{"compound": "Rb2SnBrClI4", "space_group": "I4mm", "method": "DFT-PBE", "atomic volume [Å3/atom]": 42.9}
{"compound": "YLaAl2O6", "space_group": "P-3m1", "method": "DFT-r2SCAN", "mh* (harmonic average over directions) [m₀]": 1.773}
{"compound": "WMoTe4", "system": "sheet, +2% biaxial strain in its plane", "method": "PBEsol+SOC", "workfunction [eV]": 4.56}
{"compound": "ZnO", "space_group": "P42/mmc", "method": "r2SCAN+rVV10", "remark": "doubtful", "density of states within about 0.2 eV of the Fermi energy [states/eV per atom]": 0.024}
{"compound": "copper indium oxide", "space_group": "P4mm", "method": "DFT-PBEsol", "enthalpy of formation [eV/atom]": -0.74}
{"compound": "TiIr3O8", "space_group": "C2/m", "system": "at 10 GPa", "method": "PBEsol+U", "density of states within about 0.4 eV of the Fermi energy [states/eV per atom]": 0.408}
{"compound": "TaSiC2", "space_group": "P3m1", "system": "ordered, space group P3m1, 12% unlike pairs", "method": "RPBE", "remark": "doubtful: it includes the strain energy of another functional's geometry", "enthalpy of formation [eV/atom]": -0.07}
{"compound": "Li2FeO3", "space_group": "Cmc21", "system": "(100) biaxial strain, ε = -1%", "method": "DFT-PBEsol", "atomic volume [Å3/atom]": 10.4}
{"compound": "A15 Nb3Sb", "system": "uniaxially strained by -1.6% along [001]", "experiment": "unstrained Nb3Sb (Pm-3n): volume = 18.24 Å³/atom (diffraction)", "method": "PET-OMat-S (machine-learned potential)", "atomic volume [Å3/atom]": 18.7}
{"compound": "Zr2NbN3", "space_group": "P-3m1", "system": "(0001) biaxial strain, ε = +1%", "method": "DFT-PBEsol", "length of lattice vector a [Å]": 3.215, "lattice constant c [Å]": 7.681, "mass density [g/cm³]": 7.665, "mean distance to the closest neighbouring atom [Å]": 2.246, "shortest Nb nearest-neighbour distance [Å]": 2.226, "d_max from Nb to its first coordination shell [Å]": 2.226}
{"compound": "Rb2PtS2", "space_group": "Immm", "system": "uniaxially strained by -3.6% along [100]", "method": "DFT-PBEsol", "mh* (harmonic average over directions) [m₀]": 1.383}
{"compound": "Ga3Al2AsSb4", "space_group": "Imm2", "system": "under +6.75% shear between [100] and [001]", "method": "PW91", "remark": "doubtful: the gap is so narrow that the bands may be crossed or inverted", "calculated band gap Eg [eV]": 0.09}
{"compound": "lanthanum orthotantalate", "space_group": "P-4m2", "method": "RPBE", "calculated band gap Eg [eV]": 2.12}
{"compound": "KLaZr2O6", "space_group": "Fm-3m", "method": "LDA+U", "remark": "doubtful", "mh* (harmonic average over directions) [m₀]": 1.319}
{"compound": "TiWO5", "space_group": "I4mm", "method": "PET-MAD-S 1.6 (machine-learned potential)", "min. optical phonon freq. at Γ (imag. as negative) [1/cm]": -176.7}
{"compound": "Ga4P2AsSb", "space_group": "I-4", "system": "+1.6% biaxial strain in the (110) plane, other dimensions held", "method": "HSE06@PBE", "calculated smallest direct gap [eV]": 1.226}
{"compound": "WAg", "space_group": "Cmmm", "method": "DFT-PBE", "length of lattice vector a [Å]": 2.991, "lattice parameter b [Å]": 4.506, "lattice constant c [Å]": 4.993, "mass density [g/cm³]": 14.39, "mean distance to the closest neighbouring atom [Å]": 2.704}
{"compound": "α-Ga4GeO8", "space_group": "C2/m", "method": "DFT-r2SCAN", "electron band mass [m₀]": 0.28}
{"compound": "TiTaGeSi3", "space_group": "C2", "system": "(100) biaxial strain, ε = -1.2%", "method": "DFT-PBE", "density of states within about 0.2 eV of the Fermi energy [states/eV per atom]": 0.264, "strain energy [meV atom⁻¹]": 4.978, "mean in-plane stress (negative in compression) [GPa]": -4.479}
{"compound": "trilithium arsenide", "space_group": "P6/mmm", "experiment": "Li3As (P63/mmc): volume = 16.27 Å³/atom (diffraction)", "method": "DFT (LDA)", "atomic volume [Å3/atom]": 20.3}
{"compound": "WSeTe", "space_group": "R3m", "method": "DFT (LDA)", "atomic volume [Å3/atom]": 21.6}
{"compound": "Sc2CrFeO6", "space_group": "R3", "method": "RPBE", "remark": "doubtful", "electron band mass [m₀]": 3.73}
{"compound": "ordered AlAs0.25Sb0.75", "space_group": "I-42m", "method": "SCAN", "electron band mass [m₀]": 0.22}
{"compound": "ScGe2SbSe5", "space_group": "P3m1", "method": "GLLB-SC", "remark": "doubtful", "electron band mass [m₀]": 0.59}
{"compound": "WMo2S6", "space_group": "Cm", "method": "MACE-MPA-0+D3(BJ) (machine-learned potential)", "atomic volume [Å3/atom]": 17.6}
{"compound": "ZrHf2S4Se2", "space_group": "P3m1", "system": "(0001) biaxial strain, ε = -0.5%", "method": "r2SCAN+rVV10", "calculated band gap Eg [eV]": 0.63}
{"compound": "PbZrO3", "space_group": "Amm2", "method": "DFT-PBEsol", "calculated band gap Eg [eV]": 2.60}
{"compound": "SrHfTe6", "system": "nanosheet", "method": "DFT (LDA)", "density of states within about 0.2 eV of the Fermi energy [states/eV per atom]": 0.391}
{"compound": "CuNiSe2", "space_group": "P3m1", "method": "PET-OMat-S (machine-learned potential)", "min. optical phonon freq. at Γ (imag. as negative) [1/cm]": 25.65}
{"compound": "matlockite (PbFCl)", "space_group": "P4/nmm", "system": "at 2 GPa", "experiment": "PbFCl (P4/nmm) at ambient pressure: band gap = 5.2 eV (single crystal, reflection spectroscopy)", "method": "PBE0", "calculated band gap Eg [eV]": 5.24}
{"compound": "TaMoO4", "system": "nanosheet, isotropic in-plane strain of -0.75%", "method": "DFT-r2SCAN", "workfunction [eV]": 7.54}
{"compound": "Zn2PI", "space_group": "P-6m2", "system": "under an applied pressure of 0.5 GPa", "method": "PET-OMat-S (machine-learned potential)", "atomic volume [Å3/atom]": 21.6}